compound & space group & case & theory & remark & calculated Eg [eV] & expt. \\
\hline
Ge5N8Si & Pm, monoclinic & -1.5% uniaxial strain along [010] & rSCAN & - & 3.11 & - \\
ScIn2AlO6 & P-6m2 & - & GW (G₀W₀@PBE) & - & 3.50 & - \\
Rb2TlBiCl6 & Fm-3m & on the lattice of Cs2TlBiCl6 & SCAN & - & 2.14 & - \\
HfO6Pb2Zr & Fm-3m, cubic & - & HSEsol & - & 3.39 & - \\
Cs2HgTe & Fm-3m, cubic & - & HSE & - & 2.20 & - \\
rutile HfO2 & P4_2/mnm, tetragonal & +1% uniaxial strain along [110] & HSE03 & - & 5.24 & unstrained HfO2 (monoclinic, P21/c): band gap 5.7 eV \\
Hf2O6Ti & C222, orthorhombic & - & HSEsol & - & 5.99 & - \\
AlGa3O6 & Cm, monoclinic & - & RPBE & - & 2.53 & Al0.5Ga1.5O3 (alloy, monoclinic beta, C2/m): band gap 5.15 eV (film, XPS energy loss onset) \\
ClLuO4Y2 & P4/mmm, tetragonal & at 9 GPa & HSE06@PBE & - & 2.76 & - \\
Ga3InSe4 & P3m1, trigonal & - & PBE0 & - & 2.05 & - \\
PbMgSe2 & R3m & - & rev-vdW-DF2 & - & 1.40 & - \\
beta-AgI & P6_3mc, hexagonal & - & HSE06+D3(BJ) & - & 2.54 & band gap 2.8 eV (wurtzite, 300 K) \\
Au5Cl4H & I4/mmm, tetragonal & - & HSE03 & - & 0.67 & - \\
wolframite-type O4ScTa & - & - & r2SCAN0 & - & 6.83 & - \\
Mg3NF3 & Pm-3m & - & GGA-PBE & - & 3.67 & - \\
SiGe & Pmma & at 3 GPa & GGA-PBEsol & - & 0.23 & Si0.5Ge0.5 (alloy, amorphous): optical gap 1.45 eV (film, hydrogenated a-Si,Ge:H, about 50 at.% Ge, glow discharge, Tauc plot) \\
AlAsBN & R3m, rhombohedral & -0.75% biaxial strain in the (10-10) plane & r²SCAN & - & 0.48 & - \\
Al2AsSb & P3m1 & - & GGA-PBE & - & 0.54 & - \\
In2Te3 & P3m1, trigonal & - & PBE+D3(BJ) & - & 0.00 & In2Te3 (α, F-43m): band gap 1.1 eV (298 K) \\
B3N2P & Imm2, orthorhombic & - & PBE+D3 & - & 0.82 & - \\
MgO & P4_2/mnm, tetragonal & - & HSE06@PBE & - & 5.05 & MgO (phase not stated): band gap 7.8 eV (bulk value, approximate) \\
AlAs3Ga2 & Cm, monoclinic & - & HSE06@PBE & - & 1.57 & - \\
HgSe2Zn & P3m1, trigonal & P3m1 order with 25% unlike pairs & GGA-PBEsol & - & 0.00 & - \\
InGaPSb & Pmn21 & - & PBE+D3 & - & 0.00 & - \\
alpha-GeTe & R3m & - & GW (G₀W₀@PBE) & - & 0.45 & band gap 0.6 eV (distorted rock salt) \\
tetragonal BaO3Ti & P4mm, tetragonal & -4.5% uniaxial strain along [001] & GGA-PBEsol & - & 1.75 & unstrained BaO3Ti (perovskite, P4mm): band gap 3.22 eV \\
O3-type CrNaS2 & - & - & PW91 & - & 1.13 & - \\
SSeW & P-6m2, hexagonal & +2.4% biaxial strain in the (0001) plane & GFN1-xTB (tight binding) & doubtful: so small a gap may close between the k-points & 0.05 & SSeW (P3m1): optical gap 1.84 eV (film, 1 layer, photoluminescence band centre) \\
S4TiZr & P3m1, trigonal & - & LDA & - & 0.17 & - \\
α2-GaTi3 & - & -1.5% uniaxial strain along [11-20] & GGA-PBEsol & - & 0.00 & - \\
HfN2W & P-6m2, hexagonal & -1% biaxial strain in the (10-10) plane & LDA & - & 0.00 & - \\
SnSi3CGe3 & Cm & +1.5% biaxial strain in the (100) plane, other dimensions held & LDA & - & 0.00 & - \\